* MgMn6P4 [Amm2]: PBE formation energy -0.57 eV/atom
* tetragonal KNaTa2O6 [P4/mmm, #123]: SevenNet-0 (machine-learned potential) polycrystalline shear modulus in the Voigt-Reuss-Hill approximation 105.9 GPa, E_Hill 267.8 GPa, stiffness matrix element C11 409.2 GPa, stiffness matrix element C12 80.99 GPa, stiffness matrix element C13 77.97 GPa, stiffness matrix element C33 410.1 GPa
* tetragonal HfZr3O8 [P-4m2, #115], sheared by +2.25% between the [001] and [110] axes: PBEsol mean nearest-neighbour distance 2.070 angstrom, minimum distance from O to its nearest neighbors 2.060 angstrom, distance from oxygen to the furthest atom in its first coordination sphere 2.076 angstrom
* hexagonal SrIn2As2 [P63/mmc, #194], -3.6% [11-20] uniaxial strain: LDA V/N 26.8 Å3/atom
* tetragonal Fe2Co3Ni3 [P4mm, #99], -0.75% [110] uniaxial strain: PET-OMat-S (machine-learned potential) strain-induced change in total energy 0.475 meV per atom, tension-positive uniaxial stress -1.886 GPa
* monoclinic AlB5P6 [Cm, #8], +0.8% [100] uniaxial strain: PBE hole conductivity effective mass (directional harmonic mean) 0.306 m0, strain-induced change in total energy 0.709 meV per atom, tension-positive uniaxial stress 2.237 GPa
* α-Zr, +1% equibiaxial strain in (10-10): EAM (force field) V/N 23.6 Å3/atom [experimental value: unstrained Zr (P63/mmc): volume 23.28 Å³/atom (diffraction)]
* tetragonal MnPdCo2 [P4mm, #99]: PBE formation energy 0.04 eV/atom
* MgMnF4 [Cmmm], on the lattice of MgCoF4: LAK calculated band-gap energy 3.03 eV
* wurtzite ZnTe [P63mc]: revPBE+D3(BJ) formation energy -0.32 eV/atom [experimental value: ZnTe (F-43m): formation enthalpy -117.57 kJ/mol]
* orthorhombic RuPdPtNi [Pmmm, #47]: PBEsol V/N 13.4 Å3/atom
* monoclinic SiPSe3 [P21/c, #14]: PET-OMAD-S (machine-learned potential) V/N 23.5 Å3/atom
* monoclinic Sc5InN6 [P2/m, #10]: PBEsol0 calculated band-gap energy 2.21 eV
* hexagonal Ti5FeSn3 [P63/mcm, #193]: PBE largest on-site spin moment 0.020 μ_B
* tetragonal SiGe [I-4m2, #119]: PBE V/N 17.5 Å3/atom
* orthorhombic Sb [Cmce, #64]: RPBE D(E) averaged from about 0.4 eV below to about 0.4 eV above EF 0.251 states/eV per atom